Simulation summary

L12 TiCo₃ by r²SCAN (remark: doubtful) => DOS within ~0.2 eV of E_F 0.794 states/eV per atom, mean magnitude of the group velocity on the Fermi surface 2.915 10⁵ m/s, spin polarization around the Fermi energy -91.60 %, maximum spin magnetic moment on a single atom 1.288 μB
Pb5S4Se (R-3m) by GGA-PBE (remark: doubtful) => electron effective mass m* 0.13 m₀
SnGeSiN₄ (Pm, No. 6), bismuth at the germanium position (BiGe) (site 1 of 2), 1 in 4 by GGA-PBE => computed widest DOS gap near the Fermi level E_F 0.531 eV, computed energy gap between occupied and unoccupied states 0.000 eV
sulvanite-type copper tantalum sulfide, neutral antisite sulfur on the copper sublattice (SCu), 32-atom cell by GGA-PBE => average nearest-neighbor outward relaxation at the defect site 0.316 angstrom, greatest distance moved by any host atom 0.891 angstrom
alpha-SnO (P4/nmm), sheet, 2 layers by LDA => cleavage energy E_cl 0.49 J/m^2
B2 CoFe (Pm-3m), neutral Fe vacancy, 32-atom cell by GGA-PBE => average nearest-neighbor outward relaxation at the defect site -0.013 angstrom, greatest distance moved by any host atom 0.027 angstrom
NaNO2 (Imm2), (110) surface, 12.1 Å film by revTPSS => ionization potential 5.75 eV
Zr₃Cu₄Pb₂ (P6̄2m, No. 189) by optB88-vdW => volume per atom 18.6 Å³/atom
HfZr₂Se₆ (P1̄, No. 2), bismuth at the hafnium position (BiHf), 1 in 4 by rev-vdW-DF2 (remark: doubtful: it includes the strain energy of another functional's geometry) => substitutional energy 3.75 eV
AgAsO₂ (C2, No. 5), (001) facet, 18.9 Å film by HSE06@PBE => ionization potential 6.08 eV
HfO2 (Pca21), (100) surface, 10.4 Å film by LDA => ionization potential 7.41 eV
rock-salt SnSe (Fm-3m) by LDA => volume per atom 25.6 Å³/atom; vs experiment: volume = 27.27 Å³/atom (diffraction)